formula & symmetry & system & method & mean atomic volume [Å^3/atom] & experimental value \\
\hline
SiO2 & P6222 & +1.2% biaxial strain in the (10-10) plane & non-SCC DFTB (tight binding) & 13 & unstrained SiO2 (P6222): volume = 13.23 Å³/atom (diffraction) \\
RuRhAl2 & P4/mmm & - & LDA & 13 & - \\